Calculations on Y2ZnAl [P4/mmm] with DFT (LDA) yield a mean atomic volume of 21.5 Å³/atom. With DFT-HSE06, we obtain for K2In2S3Te [C2] (+2% biaxial strain in the (010) plane) a mean atomic volume of 33.3 Å³/atom. Calculations on C<sub>10</sub>H<sub>6</sub>Br<sub>6</sub>N<sub>2</sub>O<sub>2</sub> [#2] with rVV10 yield a mean atomic volume of 15.1 Å³/atom. Calculations on C4H5BrN2O [P-1] (at 1 GPa) with rVV10 yield a mean atomic volume of 10.2 Å³/atom. When C4H5BrN2O (P-1) at ambient pressure is measured, the volume is 11.53 Å³/atom (293 K, diffraction). Calculations on Co<sub>2</sub>MnPd [#129] with DFT-PBEsol yield a mean atomic volume of 11.8 Å³/atom. With PBEsol+U+D3(BJ), we obtain for LaKF<sub>4</sub> [#123] a mean atomic volume of 16.4 Å³/atom. With DFT-r2SCAN, we obtain for Bi<sub>2</sub>Si<sub>3</sub>O<sub>9</sub> [#176] (+2.4% uniaxial strain along [1-100]) a mean atomic volume of 14.0 Å³/atom. Calculations on In<sub>3</sub>P<sub>2</sub>Sb [#157] with PET-OMAD-S (machine-learned potential) yield a mean atomic volume of 28.2 Å³/atom. With PET-OMat-S (machine-learned potential), we obtain for tetragonal NdPd₂Sn₂ [I4/mmm] a mean atomic volume of 23.1 Å³/atom. Calculations on FeRh<sub>4</sub>ZnIn<sub>2</sub> [#123] with rVV10 yield a mean atomic volume of 15.6 Å³/atom. Calculations on Y<sub>3</sub>Sb<sub>2</sub>Bi [#164] with DFT-PBEsol yield a mean atomic volume of 29.2 Å³/atom. Calculations on ordered In<sub>0.75</sub>Ga<sub>0.25</sub>As<sub>0.75</sub>P<sub>0.25</sub> [#8] with DFT (LDA) yield a mean atomic volume of 25.2 Å³/atom.